Computed values

crystal  symmetry  case  theory  calculated energy band gap [eV]  observed
Al₃Pd₇(110) surface  C2/m  15.4 Å film  hybrid DFT (HSE06)  0.00  -
NbPd  -  film, in (100) orientation,, about 9 Å thick (on the ordered crystal's own axes), with Ta for the outermost Nb  hybrid DFT (HSE06)  0.00  -
Br₆CsRbSn  F4̄3m  -  PBE0@PBE  3.05  -
C₃N₂H₄I  C2/m  free-standing 2D crystal, 2 layers  r2SCAN+D3(BJ)  2.88  -
Mn₂O₈Sn₃(110) surface  C2/m  10.5 Å film  hybrid DFT (HSE06)  2.17  -
Ba₃NSn(112̄0) surface  P6₃/mmc  15.1 Å film  hybrid DFT (HSE06)  0.00  -
Co₂La₄Mg₃  P2/m  -  hybrid DFT (HSE06)  0.00  -
AlBaGeHg₂  C2  -  BLYP  0.00  -
CdHgTe₅Zn₃(112̄0) surface  R3m  4.4 Å film  r2SCAN+D4  2.27  -
Mo₂Ti  -  film, in (110) orientation,, about 11 Å thick, with Al for the outermost Ti  hybrid DFT (HSE06)  0.00  -
ordered PuAs₀.₅P₀.₅  P4/mmm  -  HSE12s  0.00  -
Hf₂Ta₃  -  film, in (001) orientation,, about 9 Å thick ({433} on the underlying cubic axes), with Zr for the outermost Hf  DFT-PBEsol  0.00  -
InAl3As2Sb2  P3m1  (11-20) surface, 6.4 Å film  HSE03  1.04  -
AsFeMn  P6̄2m  -  HISS  0.00  -
ordered Sn₀.₈Ge₀.₂Te  R3̄m  -  mBEEF  0.00  -
AsPd₈Zn₂(001) surface  Immm  6.6 Å film  r2SCAN+SOC  0.00  -
MoCoNi2  -  (001) film, about 8 Å thick ({0001} on the underlying hexagonal axes)  BEEF-vdW  0.00  -
CaB4  Pnma  -  hybrid DFT (HSE06)  0.27  -
F₆MgPd(101̄0) surface  R3̄  5.8 Å film  DFT-PBEsol  0.00  -
I₂S₂Zr  P1̄  free-standing 2D crystal, 1 layer  HISS  2.78  -
NaO₁₂Sr₄Ta₃  Im3̄m  -  hybrid DFT (HSE06)  4.73  -
Ga₂Sc₃Zn₇(100) surface  C2/m  8.5 Å film  hybrid DFT (HSE06)  0.00  -
Rh₂Zr  Pnma  -  r2SCAN-L  0.00  -
Al₂N₄SiZn  I4̄2m  -  hybrid DFT (HSE06)  4.54  -
monoclinic Lu2O3  C2/m  (100) surface, 17.9 Å film  DFT-PBEsol  3.42  bulk Lu2O3 (Ia-3): band gap 5.5 eV (optical edge)
thorium monoantimonide  -  film, in (110) orientation,, about 11 Å thick, with La for the outermost Th  hybrid DFT (HSE06)  0.00  -
Pt₄Rh(101̄1) surface  R3̄m  9.5 Å film  hybrid DFT (HSE06)  0.00  -
TaTcIrAl  F-43m  (110) surface, 10.9 Å film  DFT-PBEsol  0.00  -
AlAs₃In₄Sb₂  Cm  -  hybrid DFT (HSE06)  0.24  -
Hf₂S₄Te₂V  C2/m  free-standing 2D crystal, 2 layers  PBEsol+DMFT  0.00  -
BaSb₂Zn₂(101̄1) surface  P3̄m1  10.5 Å film  hybrid DFT (HSE06)  0.80  -
Sr2Pt2Sb3As  Amm2  -  BEEF-vdW  0.00  -